Formula	Symmetry	experimental value	Functional	Volume [Å³ per atom]
orthorhombic Nb₄B₃C₂	Cmcm, no. 63	volume = 10.55 Å³/atom (diffraction)	PBE	11